Crystal	Symmetry	Case	lab value	Theory	Volume [Å³ per atom]
hexagonal Ti	P6/mmm, hexagonal	-0.8% biaxial strain in the (11-20) plane	unstrained Ti (P63/mmc): volume = 17.66 Å³/atom (diffraction)	MACE-MPA-0 (machine-learned potential)	16.9
tetragonal ordered AlP0.5As0.5	P-4m2, tetragonal	-	-	DFT-PBE	22.2
hexagonal ZnS	-	started as wurtzite	volume = 19.81 Å³/atom (diffraction)	vdW-DF-cx	19.5
orthorhombic Ta2O5	Pmmn, orthorhombic	+3% uniaxial strain along [001]	unstrained Ta2O5 (Pmmm): volume = 12.73 Å³/atom (diffraction)	PET-OMAD-S (machine-learned potential)	14.0
Li2Zn2PAs	R3m	-	-	CHGNet 0.3.0 (machine-learned potential)	16.8
kesterite-type Cu2ZnSnS4	-	+0.5% uniaxial strain along [001]	unstrained Cu2ZnSnS4 (I-4): volume = 20.02 Å³/atom (293 K, diffraction)	DFT-PBEsol	19.5
orthorhombic Pb5C4Ge	Imm2, orthorhombic	-	-	PET-OMat-S (machine-learned potential)	21.5
NaLiNb2Se6	R32	at 3 GPa	-	MACE-MPA-0 (machine-learned potential)	22.9
trigonal TiSnS4	P-3m1, trigonal	-	-	optB86b-vdW	21.0
tetragonal ordered BaZr0.5Ti0.5O3	P4/mmm, tetragonal	-	-	DFT-PBE	14.1
rhombohedral NaAuC2N2	R-3, rhombohedral	-	-	SevenNet-0 (machine-learned potential)	18.6
rhombohedral ordered Sc0.4In0.4Ga0.2N	R3m, rhombohedral	+3% uniaxial strain along [0001]	-	PET-OMat-S (machine-learned potential)	12.0
orthorhombic WTiO4	Cmmm, orthorhombic	+3% uniaxial strain along [100]	-	DFT-PBE	11.3
tetragonal NaYBiI	P4/mmm, tetragonal	-	-	MACE-MPA-0 (machine-learned potential)	32.9
cubic ordered Sc0.25Ga0.75N	Pm-3m, cubic	+1% biaxial strain in the (110) plane	-	GFN1-xTB (tight binding)	9.9
orthorhombic ordered In0.5Ga0.5Se0.25Te0.75	Fmm2, orthorhombic	+4.5% uniaxial strain along [010]	-	SevenNet-l3i5 (machine-learned potential)	31.4
NaFeSn2F11	C2/m	-	-	PBE+U	14.6
wurtzite ZnTe	P63mc, hexagonal	-	volume = 27.59 Å³/atom (diffraction)	DFT-PBE	29.5
cubic ordered Mg0.5Zn0.5	Pm-3m, cubic	-	-	PET-MAD-S 1.6 (machine-learned potential)	17.2
tetragonal KLiSe	P4/nmm, tetragonal	-	volume = 24.62 Å³/atom (diffraction)	PBE+D4	24.1
monoclinic ordered Hf0.75Zr0.25O2	P2/m, monoclinic	-	-	DFT (r2SCAN)	12.5
ZrNbCN	P4/mmm	P4/mmm order with 67% unlike pairs	-	PET-OMAD-S (machine-learned potential)	11.5
monoclinic TaMo3S5Te3	Pm, monoclinic	-2.4% biaxial strain in the (001) plane	-	PBE+D3(BJ)	19.3
trigonal HgZn2SeTe2	P3m1, trigonal	-	-	DFT-PBEsol	28.3